Ge2 Mo1 (P6_222) by DFT (r2SCAN) -> average volume per atom 15 A^3/atom; vs experimental value: Ge2 Mo1 (Pnma): volume = 15.65 Å³/atom (diffraction)
As24 Sb7 Te48 V1 (Cm) by r2SCAN+rVV10 -> mass density 5.91 g cm⁻³, ΔE vs. competing phases 29 meV atom⁻¹, cohesive energy 2.75 eV per atom
Co2 Dy2 In1 (Cmmm), (010) surface plane by DFT (r2SCAN) -> work function Φ 3.9 eV
K2 Pd3 Te4 (Fmmm) by r2SCAN+rVV10 -> mass density 5.75 g cm⁻³, ΔE vs. competing phases 7 meV atom⁻¹, cohesive energy 3.47 eV per atom
Bi2 O4 Sr1 (C2/m) by the RPA on parting layers (on PBEsol's orbitals, with r2SCAN+rVV10's spacing and relaxation) -> RPA interlayer binding energy 16.6 meV/Å²
Ba2 Cl1 Cu1 O2 (R-3m), (10-17) surface plane by DFT (r2SCAN) -> surface energy σ 0.5 J/m^2
O32 Sc8 V7 W1 (P1) by DFT (r2SCAN) -> mass density 4.67 g cm⁻³, ΔE vs. competing phases 35 meV atom⁻¹, cohesive energy 6.50 eV per atom
N4 Sc1 Zr5 (C2/m), (100) surface plane by DFT (PBEsol) -> work function Φ 3.3 eV
Ge2 Rh3 Zr1 (P6_3/mmc) by DFT (r2SCAN) -> bulk modulus B0 202 GPa
In1 La2 Pd2 (P4/mbm), (201) surface plane by the study of adsorption in HSE06 (starting from r2SCAN's structures) -> DFT-HSE06 adsorption energy of atomic hydrogen -0.48 eV, DFT-HSE06 adsorption energy of atomic sulfur -2.174 eV, ΔΔE_ads(H − S) from HSE06 hybrid DFT 1.70 eV
PbGa2O4 (Ama2) by G0W0 from r2SCAN (with r2SCAN's spin-orbit coupling added) -> theoretical direct bandgap Eg,dir (G0W0 with SOC) 5.43 eV, theoretical Eg,dir − Eg (G0W0+SOC) 0.03 eV
CaBe2Ge2-type LaNi2As2, (112) surface plane by RPBE -> RPBE molecular adsorption energy of H2 -0.10 eV
Al1 Ge1 Sb1 (P-3m1) by r2SCAN+rVV10 -> formation energy per atom 0.0 eV per atom
Rb2 Te3 (Pnma) by r2SCAN+rVV10 -> formation energy per atom -0.9 eV per atom
B1 Mo1 Ti1 (Cmcm) by r2SCAN+rVV10 -> net magnetic moment μ 0.0 Bohr magnetons per atom
Ga1 Ge1 O3 (P-31m) by DFT (PBEsol) -> formation energy per atom -1.7 eV per atom